First-principles data

1. Ar (Fm3̄m), pressure: 4 GPa: rVV10 Poisson's ratio ν_H in the Hill approximation 0.333; vs experiment: Ar (solid, Fm-3m) at ambient pressure: Poisson's ratio = 0.261 (76.8 K, Hill average of single-crystal elastic constants)
2. Mo₄NbN₄ (I4/m): HSE06 (remark: doubtful: it includes the strain energy of another functional's geometry) formation energy per atom -0.4 eV atom⁻¹
3. NbCo (Pnma): HSE06 mean density of states in a window of roughly ±0.4 eV centred on E_F 0.664 states/eV per atom, ΔE relative to Pmma 5.42 meV atom⁻¹
4. PbCoS₂ (P4/nmm), FM spin arrangement: HSEsol (remark: doubtful) highest spin magnetic moment among all atomic sites 1.392 μB
5. MgZnSe2 (Pmm2): PET-MAD-S 1.6 (machine-learned potential) volume per atom 24 Å^3/atom
6. VSe (P6₃/mmc), (0001) biaxial strain, ε = +1%: PET-OMat-S (machine-learned potential) (remark: not the ground state) volume per atom 18 Å^3/atom; vs experiment: unstrained VSe (P63/mmc): volume = 16.59 Å³/atom (diffraction)
7. Ca2HgO3 (P-3m1): HSE06 theoretical smallest direct gap 2.832 eV, hole conductivity effective mass (directional harmonic mean) 0.783 m_e
8. BaCaScTiO₆ (F4̄3m): PBEsol lowest zone-centre optic mode frequency (negative when imaginary) -133.0 1/cm
9. NbWAl₂Rh₂ (Imm2): r²SCAN mean density of states in a window of roughly ±0.2 eV centred on E_F 0.814 states/eV per atom
10. CdPbCu4O6 (Pmm2): PBEsol+DMFT largest persistent d-electron local moment in the paramagnet 0.816 μB, max. d-shell μ_inst 0.933 μB
11. IrCr₂SbO₈ (Cmmm), +1.5% [001] uniaxial strain: PBEsol volume per atom 10 Å^3/atom
12. Cd₄ZnSTe₄ (Cm): Stillinger-Weber (force field) Hill shear modulus 22.15 GPa, Hill Young's modulus E_H 57.60 GPa, Poisson's ratio ν_H in the Hill approximation 0.300, longitudinal sound velocity v_l (polycrystalline) 3.689 km/s, aggregate shear-wave velocity V_S 1.970 km/s, Debye temperature derived from elastic moduli 209.1 K
13. CsSrCaO₆Br (R3), with the lattice vectors of CsSrCaO₆I: HSE06 effective mass of electrons 0.74 m_e
14. Ga₅B₃N₇As (P3m1): LDA mean density of states in a window of roughly ±0.4 eV centred on E_F 0.094 states/eV per atom
15. RuAgCo (Pmm2): TPSS volume per atom 14 Å^3/atom
16. SrBiO3 (P21/c), +3% biaxial strain in the (010) plane: HSE06 strong-absorption onset (α = 10 μm⁻¹) 1.978 eV, optical reflectance for 589 nm light 40.86 %, refractive index at a wavelength of 589 nm 3.939, Im(ñ) at 589 nm 1.499, refractive index at a wavelength of 193 nm 2.326, Im(ñ) at 193 nm 1.015
17. Sc₄SiSe₂S (Cmmm): HSE06 mean density of states in a window of roughly ±0.4 eV centred on E_F 0.321 states/eV per atom
18. LiSc₂BiO₆ (R3), R3 ordering, 25% unlike pairs: r²SCAN volume per atom 12 Å^3/atom
19. CoPtPd₂ (I4̄m2), with the lattice vectors of CoPtNi₂: HSE12 highest spin magnetic moment among all atomic sites 2.428 μB
20. MgGeP2 (I-42d), +2% biaxial strain in the (001) plane: HSE12 strong-absorption onset (α = 10 μm⁻¹) 3.062 eV, optical reflectance for 589 nm light 26.47 %, refractive index at a wavelength of 589 nm 3.119, Im(ñ) at 589 nm 0.000, refractive index at a wavelength of 193 nm 2.100, Im(ñ) at 193 nm 2.537
21. Zr₁₂Al₅TlN₆ (P6̄2m): r²SCAN mean density of states in a window of roughly ±0.4 eV centred on E_F 0.370 states/eV per atom
22. Ti4CN3 (Cmmm), +0.8% uniaxial strain along [010]: PBEsol volume per atom 9 Å^3/atom
23. RhPdP (P4/nmm): SevenNet-l3i5 (machine-learned potential) formation energy per atom -0.6 eV atom⁻¹
24. Fe3Co3Ni2 (Immm): AM05 mean density of states in a window of roughly ±0.2 eV centred on E_F 0.706 states/eV per atom, spin polarization around the Fermi energy -55.69 %, highest spin magnetic moment among all atomic sites 2.691 μB